DFT results

With SCAN, we obtain for the (001) surface of villiaumite (sodium fluoride) (slab thickness = 6.9 Å) an electron affinity χ of 0.71 eV. With PBE+D3(BJ), we obtain for the zinc orthosilicate(010) surface (Pbam, No. 55) (slab thickness = 14.0 Å) an electron affinity χ of 3.49 eV. Calculations on the (001) surface of diamond cubic Si (Fd-3m) (10.9 Å film, hydrogen-capped) with DFT (PBE) yield an electron affinity χ of 3.84 eV. With r²SCAN+D3(BJ), we obtain for an atomically thin sheet of dithallium oxide an electron affinity χ of 3.74 eV. With DFT-LDA, we obtain for the AgBiOTe(100) surface (P4/nmm, No. 129) (slab thickness = 8.1 Å) an electron affinity χ of 4.03 eV. With PBE0@PBE, we obtain for an atomically thin sheet of Tl3As5O9 (P31m, No. 157) (1 layer thick) (remark: doubtful) an electron affinity χ of 4.71 eV. With PBE+D3, we obtain for the strontium cerium oxide(11-20) surface (P3m1, No. 156) (slab thickness = 3.9 Å) an electron affinity χ of 2.56 eV. Calculations on the zinc-blende gallium(III) antimonide(110) surface (F-43m, No. 216) (slab thickness = 17.3 Å) with DFT (PBE) yield an electron affinity χ of 3.80 eV. When the (110) surface of GaSb (F-43m) is measured, the electron affinity is 4.06 eV (single crystal, (110) face, photoelectric threshold minus gap). Calculations on the Cd2SSe(11-20) surface (R-3m, No. 166) (slab thickness = 4.0 Å) with DFT-LDA yield an electron affinity χ of 4.61 eV. Calculations on a sheet of 3R-MoS2 (R3m) (2 layers) with DFT (PBEsol) (remark: doubtful) yield an electron affinity χ of 4.39 eV. Experiment gives MoS2 (P63/mmc) an electron affinity of 4 eV. Calculations on the chalcopyrite copper indium disulfide(110) surface (slab thickness = 3.9 Å) with PBE+D3 yield an electron affinity χ of 4.04 eV. In experiments on CuInS2 (chalcopyrite, I-42d), the electron affinity is 4.04 eV. Calculations on an atomically thin sheet of WSTe (Cm, No. 8) (1 layer thick) with DFT-LDA (remark: doubtful) yield an electron affinity χ of 4.07 eV. Calculations on the In2CO(11-20) surface (P3m1, No. 156) (slab thickness = 3.7 Å) with PW91 yield an electron affinity χ of 4.71 eV. With DFT-LDA, we obtain for a sheet of Ga2TeSe (Cm) (2 layers) (remark: doubtful) an electron affinity χ of 3.97 eV. Calculations on the MgCdSe2(11-20) surface (R3m, No. 160) (slab thickness = 8.5 Å) with revPBE+D3(BJ) yield an electron affinity χ of 3.85 eV. With HSE06+D3(BJ), we obtain for an atomically thin sheet of SnGeSb4Te8 (Cm, No. 8) (1 layer thick) (remark: doubtful) an electron affinity χ of 4.74 eV. Calculations on the rutile-type magnesium difluoride(001) surface (slab thickness = 4.6 Å) with WC yield an electron affinity χ of 1.82 eV. With WC, we obtain for the (11-20) surface of CdHgTe2 (R3m) (9.2 Å film) an electron affinity χ of 4.03 eV. Calculations on a sheet of WS2 (P63/mmc) (1 layer) with DFT (r2SCAN) yield an electron affinity χ of 3.80 eV. Experiment gives WS2 (R3m) an electron affinity of 3.62 eV (film, 1 layer, inverse photoemission with UPS). With DFT (PBEsol), we obtain for the SnHfS3(010) surface (Pnma, No. 62) (slab thickness = 3.7 Å) an electron affinity χ of 4.18 eV. With DFT (PBEsol), we obtain for an atomically thin sheet of Al3BN4 an electron affinity χ of 2.27 eV. With hybrid DFT (HSE06), we obtain for the In3GaP4(010) surface (Cm, No. 8) (slab thickness = 10.2 Å) an electron affinity χ of 3.91 eV. Calculations on the (11-20) surface of Zn5SSe2Te2 (R3m) (8.1 Å film) with AM05 yield an electron affinity χ of 3.17 eV. Calculations on the GaAlAs2(010) surface (Cm, No. 8) (slab thickness = 6.0 Å) with DFT-LDA yield an electron affinity χ of 4.58 eV. With DFT (PBEsol), we obtain for the fluorite calcium difluoride(111) surface (slab thickness = 6.3 Å) an electron affinity χ of 1.36 eV. With HSE06@PBE, we obtain for the hexagonal lanthanum sesquioxide(0001) surface (P-3m1, No. 164) (slab thickness = 6.0 Å) an electron affinity χ of 1.25 eV. Experiment gives La2O3 (P-3m1) an electron affinity of 1.9 eV. Calculations on the Ga3PAsSb(11-20) surface (P3m1, No. 156) (slab thickness = 4.0 Å) with DFT (PBE) yield an electron affinity χ of 3.55 eV. Calculations on the In4AlP2As3(11-20) surface (R3m, No. 160) (slab thickness = 6.4 Å) with DFT (PBE) yield an electron affinity χ of 4.51 eV. Calculations on a (111)-oriented slab of dimagnesium germanide (thickness ~11 Å, Be replacing the outermost Mg atoms) with DFT (PBEsol) yield an electron affinity χ of 4.60 eV. Calculations on the mercury(II) selenide(10-10) surface (P3221, No. 154) (slab thickness = 4.9 Å) with DFT (PBEsol) yield an electron affinity χ of 4.45 eV. Calculations on an atomically thin sheet of gallium monoselenide with DFT (PBE) yield an electron affinity χ of 4.01 eV. Calculations on the SrCaF4(11-20) surface (R-3m, No. 166) (slab thickness = 7.9 Å) with HSE06@PBE yield an electron affinity χ of 0.83 eV.